Computed values

Crystal & Symmetry & Case & Method & Remark & Result & measured \\
\hline
Na$_2$CaSnO$_4$ & #12 & +0.8% biaxial strain parallel to (010) & HSE06@PBE & - & theoretical band gap 3.70 eV & - \\
MgSn$_3$O$_4$ & #25 & - & PBE+D3(BJ) & - & cell volume per atom 17.4 A^3/atom & - \\
Mn$_3$TeO$_6$ & #148 & - & PBEsol & not the ground state & magnetic moment 1.50 μB/atom & - \\
Ga$_3$N$_2$Sb & #156 & +2.25% equibiaxial strain in (0001), other strain components zero & MS2 & doubtful: the k-mesh, or the interpolation on it, may be too coarse & DOS near E$_F$ (about ±0.2 eV) 0.181 states/eV per atom & - \\
SrZn$_2$Ge$_2$ & #139 & uniaxially strained by +2% along [100] & r2SCAN & - & DOS near E$_F$ (about ±0.2 eV) 0.176 states/eV per atom; strain energy 2.100 meV atom⁻¹; stress along the uniaxial loading direction (positive for tension) 1.722 GPa & - \\
Al5B2N7 & R3m & - & r2SCAN & - & effective mass of electrons 0.39 mₑ & - \\
TaWMo2S8 & Pmm2 & - & PBE & - & DOS near E$_F$ (about ±0.4 eV) 0.215 states/eV per atom & - \\
Ba$_2$TiSnO$_6$ & #225 & at 6 GPa & rVV10 & - & cell volume per atom 13.4 A^3/atom & - \\
WMoRhCo & #47 & at 7.5 GPa & r2SCAN & - & DOS near E$_F$ (about ±0.2 eV) 0.495 states/eV per atom; mean Fermi speed 6.431 10⁵ m/s & - \\
Mg2CdZnTe4 & Pm & - & PBEsol & - & bulk modulus B 41 GPa & - \\
La$_2$NiO$_4$ & #69 & -1.2% biaxial strain parallel to (110) & PBEsol & - & first-shell Ni bond distance (max.) 1.915 Å; lattice strain perpendicular to the (110) planes 1.403 % & - \\
NbW & Cmmm & - & PBEsol & - & DOS near E$_F$ (about ±0.2 eV) 0.610 states/eV per atom; mean Fermi speed 7.648 10⁵ m/s & - \\
Ge$_3$C & #115 & -2.4% biaxial strain parallel to (110) & MACE-MPA-0 (machine-learned potential) & - & strain energy 8.896 meV atom⁻¹; avg. in-plane stress (+ = tension) -3.618 GPa & - \\
CaYAl$_8$ & #65 & uniaxially strained by +1.2% along [010] & PBE & - & DOS near E$_F$ (about ±0.2 eV) 0.515 states/eV per atom; strain energy 0.434 meV atom⁻¹; stress along the uniaxial loading direction (positive for tension) 0.748 GPa & - \\
rocksalt LiBr & #225 & +1.8% shear, axes [001] and [110] & r2SCAN & - & total (electronic + ionic) dielectric constant 14.3 & unstrained LiBr (Fm-3m): static permittivity = 13.295 (300 K) \\
Ca2TiRuO6 & P4/mmm & - & SevenNet-0 (machine-learned potential) & - & cell volume per atom 11.9 A^3/atom & - \\
ordered InP$_{0.6}$As$_{0.4}$ & #8 & - & GFN1-xTB (tight binding) & - & cell volume per atom 27.1 A^3/atom & - \\
GePbC$_2$ & #187 & - & LDA & - & Voigt–Reuss–Hill shear modulus 38.32 GPa; Young's modulus (Voigt–Reuss–Hill average) 97.79 GPa; single-crystal elastic constant C11 317.0 GPa; single-crystal elastic constant C12 155.2 GPa; single-crystal elastic constant C13 15.27 GPa & - \\
V2MoRu & Fm-3m & at 6 GPa & WC & - & theoretical band gap 0.00 eV & - \\
PbSi$_2$S & #8 & - & rev-vdW-DF2 & - & DOS near E$_F$ (about ±0.4 eV) 0.280 states/eV per atom & - \\
ordered W$_{0.5}$Mo$_{0.5}$N & #156 & +1.8% shear, axes [11$\bar{2}$0] and [1$\bar{1}$00] & rev-vdW-DF2 & - & theoretical band gap 0.00 eV & - \\
GeTe & P63/mmc & - & r2SCAN & - & theoretical band gap 0.00 eV & GeTe (R3m): optical gap = 0.8 eV (crystalline, approximate absorption edge, probably Burstein-shifted above the true gap) \\
ordered Mg$_{0.5}$Zn$_{0.5}$SnO$_2$ & #99 & - & r²SCAN+rVV10 & - & hole effective mass (harmonic mean over directions) 0.643 mₑ & - \\
CoBrCl & - & ultrathin sheet, in-plane ε$_{xx}$ = ε$_{yy}$ = +1.5% & HSEsol & - & largest single-site spin moment (m$_{max}$) 2.642 Bohr magnetons & - \\
Co3Sn2S2 & R-3m & +4.5% biaxial strain in the (10-10) plane, other dimensions held & PBE & - & magnetic moment 0.14 μB/atom & unstrained Co3Sn2S2 (shandite, R-3m): saturation moment per atom = 0.12 μB (single crystal, 5 K, VSM hysteresis loop with fit) \\
CdZnTiSe$_4$ & #82 & +1.5% biaxial strain parallel to (001) & PBEsol & - & cell volume per atom 25.4 A^3/atom & - \\
GaN & - & +1% biaxial strain parallel to (0001) & PBEsol & - & cell volume per atom 11.5 A^3/atom & unstrained GaN (P63mc): volume = 11.52 Å³/atom (diffraction) \\
NbZrCrN$_3$ & #107 & -1% biaxial strain parallel to (001) & PBE & - & lattice strain perpendicular to the (001) planes 0.742 % & - \\
Ru$_6$CN$_2$ & #149 & - & PBEsol & - & ρ$_{calc}$ 10.70 g cm⁻³; average distance from each atom to its closest neighbor 2.037 Å; a 4.860 Å; c lattice constant 4.905 Å; ⟨d$_{NN}$⟩ (Ru site, 3-fold coordination) 2.040 Å & - \\
Fe$_2$Ni & #227 & - & PBEsol & - & cell volume per atom 11.3 A^3/atom & - \\
B2 TiRu & Pm-3m & at 4.5 GPa & r2SCAN & - & cell volume per atom 14.2 A^3/atom & TiRu (Pm-3m) at ambient pressure: volume = 14.42 Å³/atom (diffraction) \\
MnTiO$_3$-II & - & +3% biaxial strain parallel to (0001) & PBE & - & cell volume per atom 11.2 A^3/atom & unstrained MnTiO3 (R-3): volume = 10.89 Å³/atom (diffraction) \\